In experiments on unstrained ZrGe (Pnma), the band gap is 0 eV (metallic, no gap). At the HSE06 hybrid DFT level, ZrGe (#63) (biaxial ε_∥ = +1.5%, (001) plane) shows a calculated E_g of 0.00 eV.
According to WC, HfVSi₂O₇ (#5) (at 4.5 GPa) has a largest on-site spin moment of 2.478 μB.
Experiment gives Os (P63/mmc) a band gap of 0 eV (a metal, no gap). According to r2SCAN meta-GGA, Os (P63/mmc) has a calculated E_g of 0.00 eV.
According to DFT (PBEsol), BeZnS₂ (#122) has a harmonic average of the effective mass of holes over crystal directions of 0.589 m0, a Voigt–Reuss–Hill shear modulus of 48.01 GPa, a Hill-averaged Young's modulus of 121.8 GPa, a c11 of 132.6 GPa and a c12 of 66.98 GPa.
At the rVV10 level, NiCoS₂ (#115) shows an electronic density of states near the Fermi level (within about 0.4 eV) of 1.012 states/eV per atom and a largest on-site spin moment of 1.315 μB.
At the DFT (PBEsol) level, Y₂Rh₂Sb (#71) shows a longitudinal wave speed c_L in a polycrystal of 4.582 km/s, a shear sound speed (polycrystalline) of 2.138 km/s and a θ_D^el of 261.5 K.
Experimentally, unstrained Cu2CdSnSe4 (I-42m) has a band gap of 0.96 eV. According to vdW-DF3-opt1, Cu2CdSnSe4 (I-42m) (on the lattice of Cu2ZnSnSe4) has a calculated E_g of 0.00 eV.
At the r2SCAN meta-GGA level, ZnSiN₂ (#160) (remark: without LO-TO splitting) shows a highest phonon wavenumber at q = 0 (without LO–TO splitting) of 1025 cm^-1.
According to DD-RSH-CAM, GaB₄As₅ (#8) has a calculated E_g of 1.11 eV.
When Ba2ScTaO6 (Fm-3m) is measured, the band gap is 4.66 eV (powder, diffuse reflectance). At the HSE06 hybrid DFT level, Ba2ScTaO6 (P4/mmm) shows a calculated direct band gap of 4.468 eV.
At the BLYP level, CsYSSe (R3m) (on the lattice of CsScSSe) shows a calculated direct band gap of 2.376 eV.
At the HSE12 level, Sr₂CuS₃ (#71) shows an electronic density of states near the Fermi level (within about 0.2 eV) of 0.085 states/eV per atom.
According to rVV10, GaAl₅Sb₅As (#8) has a heat of formation of -0.21 eV atom⁻¹.
According to HSE06 hybrid DFT, KSrBiBr₆ (#149) has a c33 of 9.71 GPa, a c44 of 4.16 GPa, a ν_VRH of 0.322, a longitudinal wave speed c_L in a polycrystal of 2.082 km/s, a shear sound speed (polycrystalline) of 1.066 km/s and a θ_D^el of 103.3 K.
At the r2SCAN meta-GGA level, Be₂Cd₂SeTe₃ (#42) shows a heat of formation of -0.52 eV atom⁻¹.
At the rVV10 level, CaTlSeCl (#160) (remark: without LO-TO splitting) shows a highest phonon wavenumber at q = 0 (without LO–TO splitting) of 213 cm^-1.
At the HSE06 hybrid DFT level, Li2GeSSe2 (Cmc21) shows a unit-cell parameter a of 12.38 angstrom, a unit-cell parameter b of 7.046 angstrom, a lattice parameter c of 6.246 angstrom, a density ρ of 3.373 g/cc and an average nearest-neighbour interatomic distance of 2.367 angstrom.
According to WC, Mg₂C₃ (#12) (remark: without LO-TO splitting) has a highest phonon wavenumber at q = 0 (without LO–TO splitting) of 1726 cm^-1.
According to r2SCAN meta-GGA, MgAg₂GeS₄ (#121) has an atomic volume of 22.4 Å³/atom.
According to HSE06 hybrid DFT, Al2PSbO8 (Cmmm) (remark: without LO-TO splitting) has a highest phonon wavenumber at q = 0 (without LO–TO splitting) of 910 cm^-1.
At the MS-PBEl level, Sr₂Ag (#58) shows a calculated E_g of 0.00 eV.
According to r2SCAN meta-GGA, ordered Cd₀.₇₅Zn₀.₂₅O (#215) (biaxial ε_∥ = -0.5%, (110) plane) has an atomic volume of 15.0 Å³/atom.
According to PBEsol+DMFT, ordered Zr₀.₅Ti₀.₅Se₃ (#6) has a largest long-lived d-shell local moment in the paramagnetic state of 0.065 μB and a max. instantaneous d moment of 1.503 μB.
According to DFT (PBEsol), defect chalcopyrite ZnAl₂Te₄ has a lowest Γ-point phonon frequency excluding acoustic modes (imaginary reported as negative) of 60.09 cm^-1, an average lattice thermal conductivity at 300 K of 4.516 W m⁻¹ K⁻¹, a 300 K lattice thermal conductivity (LTC) transverse to the c axis of 4.365 W m⁻¹ K⁻¹, a lattice thermal conductivity parallel to c (300 K) of 4.817 W m⁻¹ K⁻¹ and a κ_l,avg (300 K, no isotope scattering) of 4.638 W m⁻¹ K⁻¹.
According to r2SCAN meta-GGA, HfTa₄NbC₆ (#156) has a phonon-limited basal-plane resistivity at 300 K of 26.49 uOhm cm, a phonon resistivity ρ_ph parallel to c at T = 300 K of 33.78 uOhm cm, a λ of 0.829 and a mean free path of electrons at 300 K of 3.759 nm.
According to r2SCAN meta-GGA, Cd4Hg2S4TeSe (P1) (+3% biaxial strain in the (001) plane) has an atomic volume of 28.5 Å³/atom.
At the MACE-MPA-0 (machine-learned potential) level, Ta₂Si (#164) (remark: without LO-TO splitting) shows a highest phonon wavenumber at q = 0 (without LO–TO splitting) of 348 cm^-1.
At the DFT (PBEsol) level, L12 MnNi₃ (-2% axial strain in the [110] direction) (remark: without LO-TO splitting) shows a highest phonon wavenumber at q = 0 (without LO–TO splitting) of 313 cm^-1.
According to r2SCAN meta-GGA, In₂Al₃AsSb₄ (#160) has a heat of formation of -0.26 eV atom⁻¹.
At the DFT (PBEsol) level, AlB2-type YSi₂ (remark: without LO-TO splitting) shows a highest phonon wavenumber at q = 0 (without LO–TO splitting) of 418 cm^-1.
At the SevenNet-0 (machine-learned potential) level, ZrTi₂NbN₄ (#123) shows a c44 of 70.28 GPa, a ν_VRH of 0.324, a longitudinal wave speed c_L in a polycrystal of 8.251 km/s, a shear sound speed (polycrystalline) of 4.211 km/s and a θ_D^el of 636.1 K.
According to r2SCAN meta-GGA, LaAg₂Al₂ (#139) (with the lattice vectors of LaAg₂Sn₂) has a calculated E_g of 0.00 eV.